{"formula": "BaO4I2", "sg": "Ccce", "xc": "HSE", "calculated electronic band gap [eV]": 2.17}
{"formula": "Na2AlGaTe4", "sg": "I-42m", "xc": "r²SCAN", "remark": "doubtful", "static relative permittivity": 16.8}
{"formula": "PbSn", "sg": "No. 166", "case": "uniaxial [1-100] strain of -2%", "xc": "GGA-PBEsol", "electronic density of states near the Fermi level (within about 0.2 eV) [states/eV per atom]": 0.187, "strain energy E_s [meV atom⁻¹]": 1.742, "applied uniaxial stress (σ > 0 for tension) [GPa]": -0.749}
{"formula": "FeMnNi4Pt2", "sg": "No. 21", "xc": "HSE", "calculated electronic band gap [eV]": 0.00}
{"formula": "ordered PbSe0.5Te0.5", "sg": "No. 122", "xc": "WC", "remark": "doubtful: it includes the strain energy of another functional's geometry", "formation energy [eV per atom]": -0.16}
{"formula": "AlNTi2", "sg": "No. 12", "xc": "LDA", "electronic density of states near the Fermi level (within about 0.4 eV) [states/eV per atom]": 0.505}
{"formula": "half-Heusler MgPtSb", "xc": "r2SCAN+SOC", "electronic density of states near the Fermi level (within about 0.2 eV) [states/eV per atom]": 0.376, "average electron speed at the Fermi level [10⁵ m/s]": 8.209}
{"formula": "Ga2Sc3N5", "sg": "C2/m", "xc": "GGA-PBEsol", "lowest q = 0 optical phonon frequency ν_opt (minus sign if imaginary) [1/cm]": 91.36, "mean high-frequency relative permittivity": 9.783, "long-wavelength index of refraction (isotropic average)": 3.128}
{"formula": "As2La3O", "sg": "No. 71", "xc": "r²SCAN", "electronic density of states near the Fermi level (within about 0.2 eV) [states/eV per atom]": 0.302}
{"formula": "Al3AsBSb3", "sg": "No. 160", "xc": "optB88-vdW", "remark": "doubtful: it includes the strain energy of another functional's geometry", "formation energy [eV per atom]": -0.04}
{"formula": "MoRhP", "sg": "P-62m", "xc": "MACE-MPA-0 (machine-learned potential)", "remark": "without LO-TO splitting", "highest optical phonon frequency at Γ [1/cm]": 434}
{"formula": "CdCsF6Li", "sg": "No. 149", "xc": "LDA", "average volume per atom [Å3/atom]": 16.4}
{"formula": "NaLuAs2O7", "sg": "C2", "xc": "r²SCAN", "D_calc [g/cm³]": 4.971, "avg. NN distance r_NN [Å]": 1.779, "cell length a [Å]": 7.072, "lattice constant b [Å]": 9.025, "lattice parameter c [Å]": 4.923, "β (conventional cell) [deg]": 102.1}
{"formula": "CHfSnZr", "sg": "No. 186", "xc": "SOGGA", "formation energy [eV per atom]": -0.90}
{"formula": "S5SeTaTi2", "sg": "No. 156", "case": "under 6 GPa", "xc": "HISS", "calculated electronic band gap [eV]": 0.00}
{"formula": "chalcopyrite P2SiZn", "sg": "No. 122", "xc": "r²SCAN", "remark": "without LO-TO splitting", "highest optical phonon frequency at Γ [1/cm]": 487, "experimental value": "highest zone-centre phonon = 494 cm⁻¹ (optical phonon spectroscopy)"}
{"formula": "Hf2ZrSeTe5", "sg": "P3m1", "case": "at 6 GPa", "xc": "r2SCAN+D3(BJ)", "cell length a [Å]": 3.787, "lattice parameter c [Å]": 18.73, "D_calc [g/cm³]": 8.314, "avg. NN distance r_NN [Å]": 2.790, "minimum distance from Se to its nearest neighbors [Å]": 2.638, "distance from selenium to the furthest atom in its first coordination sphere [Å]": 2.638}
{"formula": "IrMo2Rh", "sg": "No. 123", "xc": "r²SCAN", "phonon-limited basal-plane resistivity at room temperature [uOhm cm]": 7.444, "phonon contribution to the c-axis resistivity at room temperature [uOhm cm]": 7.073, "λ_e-ph": 0.374, "conduction-electron mean free path at room temperature [nm]": 12.51}
{"formula": "ordered Ga0.6Al0.4As0.2Sb0.8", "sg": "No. 44", "case": "uniaxial [010] strain of +1.5%", "xc": "HSEsol", "calculated minimum direct band gap [eV]": 0.838}
{"formula": "CsIF2", "sg": "P63/mmc", "xc": "LDA", "remark": "without LO-TO splitting", "highest optical phonon frequency at Γ [1/cm]": 479}
{"formula": "ordered Zn0.5Cd0.5Se0.75Te0.25", "sg": "No. 6", "xc": "Stillinger-Weber (force field)", "remark": "without LO-TO splitting", "highest optical phonon frequency at Γ [1/cm]": 309}
{"formula": "SrAuAl3", "sg": "I4mm", "xc": "PET-OMAD-S (machine-learned potential)", "formation energy [eV per atom]": -0.50}
{"formula": "ThCr2Si2-type SrCo2Si2", "sg": "I4/mmm", "case": "-0.5% biaxial strain in the (001) plane", "xc": "GGA-PBEsol", "lowest q = 0 optical phonon frequency ν_opt (minus sign if imaginary) [1/cm]": 163.4}
{"formula": "VCu3", "sg": "Pm-3m", "case": "on the lattice of VIr3", "xc": "HISS", "lowest q = 0 optical phonon frequency ν_opt (minus sign if imaginary) [1/cm]": 148.2}